Calculated properties

formula; space group; system; theory; remark; result; experiment
AlIn3S6; R3; -; DFT (PBEsol); -; hole conductivity effective mass (directional harmonic mean) 0.669 m_e; -
(1 0 0) Te8Se surface; C2; 3.7 Å thick; DFT (PBEsol); -; surface energy σ 0.18 J m-2; -
(11-20) NiAs-type manganese(II) telluride surface; -; 4.2 Å thick; DFT (PBEsol); "not the ground state; doubtful: it includes the strain energy of another functional's geometry"; surface energy σ 0.43 J m-2; -
NaPdPSe4; Fmmm; neutral P-on-Pd antisite, 28-atom cell; DFT (PBE); -; "total magnetization of the cell 0.985 Bohr magnetons; highest spin moment of any atom 0.544 Bohr magnetons"; -
C11b tungsten silicide; -; neutral B interstitial (B_{i}), calculated in a cell of 27 atoms; DFT (PBEsol); -; density of states within about 0.4 eV of the Fermi energy 0.225 states/eV per atom; -
CuPt-type Ga2AsSb; -; substitutional Sn on the Ga site (Sn_{Ga}) (next to 1 As and 3 Sb), 1 of 14 replaced; r2SCAN meta-GGA; -; density of states within about 0.4 eV of the Fermi energy 0.115 states/eV per atom; -
In3GaAl2N6; P3m1; C substituting for N (site 4 of 6), 1 in 18; DFT (PBEsol); -; "lattice parameter along the a axis 3.324 Å; lattice parameter c 16.43 Å; avg. dopant–NN distance (4 neighbors) 2.067 Å; relative change in volume per atom 0.509 %"; -
LaAg2Mg; Fm-3m; -; DFT (PBE); -; calculated energy band gap 0.00 eV; -
In2Al3Sb5; Imm2; -; PET-MAD-S 1.6 (machine-learned potential); -; volume 31.6 Å³/atom; -
(1 1 0) c-boron nitride surface; -; 11.5 Å thick; HSE06@PBE; -; calculated energy band gap 3.96 eV; bulk BN (zincblende, F-43m): band gap = 6.22 eV
CoFe; -; (110) film, about 10 Å thick, with Pd for the outermost Fe; DFT (PBEsol); -; "density of states within about 0.2 eV of the Fermi energy 0.887 states/eV per atom; spin polarization P close to the Fermi level -59.27 %; highest spin moment of any atom 2.672 Bohr magnetons"; -
La3Li3Si4; Amm2; -; MACE-MPA-0 (machine-learned potential); doubtful: the cell and its end members may not have kept one structure; alloy formation enthalpy from the P4/mbm parent compounds La3Si2 and Li3Si2 146.8 meV/atom; -
(0 0 1) AlAu surface; Pnma; 12.5 Å thick; DFT (PBEsol); -; density of states within about 0.2 eV of the Fermi energy 0.326 states/eV per atom; -
In2SeS; P-3m1; 2D form, 2-layer slab; HSE06@PBE; -; electron affinity χ 4.59 eV; -
Al3Ga3As4Sb2; Cm; (010) surface, 6.3 Å film; SevenNet-0 (machine-learned potential); -; surface energy σ 0.60 J m-2; -
(0001) C40 tantalum disilicide surface; P6422; 8.7 Å thick; DFT (PBEsol); -; "avg. NN distance rNN 2.577 Å; vertical distance between the film's topmost and bottommost nuclei 6.714 Å; shortest interatomic distance 2.527 Å"; -
Fe2Co; Fmmm; (010) surface, 6.0 Å film; AM05; -; net magnetic moment μ 2.32 μ_B/atom; -
SrH4O3; Pmc21; 2D form, 2-layer slab; PBE+D3(BJ); -; cleavage energy 1.08 J m-2; -
Rh2CeP2; P4/nmm; -; WC; -; density of states within about 0.2 eV of the Fermi energy 0.916 states/eV per atom; -
AlGaLi2Te4; I-4; neutral Li antisite on the Ga site (Li_{Ga}), relative to the pure elements, supercell of 32 atoms; AM05; doubtful: it includes the strain energy of another functional's geometry; formation enthalpy 1.39 eV; -
(0 1 0) Ga2InAs3 surface; Imm2; 12.5 Å thick; PBE+D3; doubtful: it includes the strain energy of another functional's geometry; surface energy σ 0.77 J m-2; -
Hf2Zr3NbN6; P2/m; neutral O interstitial, 24-atom cell; RPBE; -; density of states within about 0.4 eV of the Fermi energy 0.281 states/eV per atom; -
Hf2ZrTiO8; I-42m; neutral O vacancy (4-fold site), 24-atom cell, from the pure elements; DFT (PBEsol); -; formation enthalpy 5.71 eV; -
Os2P2NCl; Pc; -; HSE06@PBE; -; calculated min. direct gap 1.146 eV; -
Ru2GeSi; P21; substitutional Mn on the Ru site (Mn_{Ru}) (next to 3 Ge, 6 Ru and 4 Si), 1 of 16 replaced; DFT (PBE); -; "lattice parameter along the a axis 4.803 Å; b 4.809 Å; lattice parameter c 4.812 Å; avg. dopant–NN distance (13 neighbors) 2.730 Å; relative change in volume per atom -0.505 %"; -
(0001) GaInO3 surface; R-3; 4.7 Å thick; DFT (PBE); -; electron affinity χ 3.79 eV; -
chalcopyrite CuInS2; I-42d; (110) surface, 7.9 Å film; DFT (PBE); -; surface energy σ 0.39 J m-2; -
Ge2NI; Pmn21; 2D form, 1 ML; rev-vdW-DF2; -; cleavage energy 0.32 J m-2; -
(11-20) molybdenum monophosphide surface; P-6m2; 9.7 Å thick; WC; -; density of states within about 0.2 eV of the Fermi energy 0.899 states/eV per atom; -
(1 0 0) dicobalt carbide surface; Pnnm; 10.8 Å thick; WC; -; WF 4.40 eV; -
Ge4SSe3; Pmc21; 2D form, 2-layer slab; HSE06@PBE; doubtful; electron affinity χ 3.32 eV; -
(0001) iron sesquioxide surface; R-3c; 4.4 Å thick; DFT (PBEsol); doubtful; "density of states within about 0.2 eV of the Fermi energy 0.822 states/eV per atom; spin polarization P close to the Fermi level 26.31 %; highest spin moment of any atom 2.405 Bohr magnetons"; -